{"compound": "zinc metavanadate", "space_group": "C2/m", "system": "+0.8% biaxial strain in the (100) plane", "expt.": "unstrained ZnV2O6 (C2): volume = 11.07 Å³/atom (diffraction)", "method": "SevenNet-0 (machine-learned potential)", "cell volume per atom [Å3/atom]": 13.7}
{"compound": "WZr2Hf2C5", "space_group": "R-3m", "system": "-1% biaxial strain in the (0001) plane", "method": "PET-OMAD-S (machine-learned potential)", "cell volume per atom [Å3/atom]": 11.8}
{"compound": "ruthenium disulfide", "space_group": "Pnnm", "expt.": "RuS2 (Pa-3): volume = 14.72 Å³/atom (diffraction)", "method": "MACE-MPA-0 (machine-learned potential)", "cell volume per atom [Å3/atom]": 15.7}
{"compound": "delafossite CuCrO2", "system": "at 10 GPa", "expt.": "CuCrO2 (R-3m) at ambient pressure: volume = 10.91 Å³/atom (diffraction)", "method": "PET-OMat-S (machine-learned potential)", "cell volume per atom [Å3/atom]": 10.8}